First-principles data

DFT (PBEsol) predicts that MgSc2CSb (P4/mmm) has a softest optical mode frequency at q = 0 (negative if unstable) of 132.1 cm-1, a phonon contribution to the basal-plane electrical resistivity at room temperature of 34.47 uOhm cm, a phonon contribution to the c-axis resistivity at room temperature of 31.34 uOhm cm, a total EPC strength λ of 0.319 and an electron MFP at room temperature of 6.253 nm. DFT-LDA predicts that YAgCuSi2 (I-4m2) has an average volume per atom of 16.2 Å³ per atom. WC gives NaAgTe (P63/mmc) a ΔHf of -0.50 eV/atom. HSE06 hybrid DFT predicts that Zn5S2Se3 (R-3m) has a calculated band-gap energy of 0.00 eV. Experiment gives ZnS0.4Se0.6 (alloy, F-43m) a band gap of 2.83 eV (film, optical transmittance). WC predicts that BaCuP (P63/mmc) has a ΔHf of -0.81 eV/atom. DFT (PBEsol) predicts that MgPdCuGe (F-43m) has a softest optical mode frequency at q = 0 (negative if unstable) of 95.05 cm-1. MACE-MPA-0 (machine-learned potential) gives ordered Ge0.125Si0.875 (P-43m) (+2.4% uniaxial deformation along [111]) a strain-induced change in total energy of 5.475 meV atom⁻¹ and a uniaxial stress σ (positive in tension) of 3.483 GPa. DFT-LDA predicts that Y3Ag (P4/mmm) has an average volume per atom of 25.9 Å³ per atom. PET-MAD-S 1.6+D3(BJ) (machine-learned potential) gives K4SiGeP4 (I222) (-1% uniaxial deformation along [001]) a strain-induced change in total energy of 0.383 meV atom⁻¹ and a uniaxial stress σ (positive in tension) of -0.475 GPa. HSE06 hybrid DFT predicts that Ga4SnSb2Se (I-42m) has an average volume per atom of 28.0 Å³ per atom. PBE0 predicts that CdZn2SSe2 (Imm2) (on the lattice of MgZn2SSe2) has a calculated smallest direct gap of 2.898 eV. DFT (PBEsol) predicts that CsAuZnSe2 (Cmme) has an average volume per atom of 28.0 Å³ per atom. DFT (PBEsol) gives L12 TaRh3 (Pm-3m) (+2.4% uniaxial strain along [001], other dimensions held) an average DOS within approximately ±0.2 eV of the Fermi level of 0.547 states/eV per atom, a mean magnitude of the group velocity on the Fermi surface of 5.160 10⁵ m/s, a strain-induced change in total energy of 11.46 meV atom⁻¹ and a uniaxial stress σ (positive in tension) of 10.44 GPa. Hartree-Fock predicts that CdZn3O4 (R3m) (-2.4% biaxial strain in the (11-20) plane) has a calculated band-gap energy of 9.98 eV. Experiment gives CdZn3O4 (alloy, P63mc) a band gap of 2.46 eV (film, near-band-edge luminescence). HSE06 hybrid DFT gives BeCd2ZnTe4 (R3m) ((0001) in-plane biaxial strain of +3%, no out-of-plane cell relaxation) a calculated band-gap energy of 1.76 eV. HSE06 hybrid DFT gives TaGa2Al3 (P-4m2) an average volume per atom of 16.9 Å³ per atom.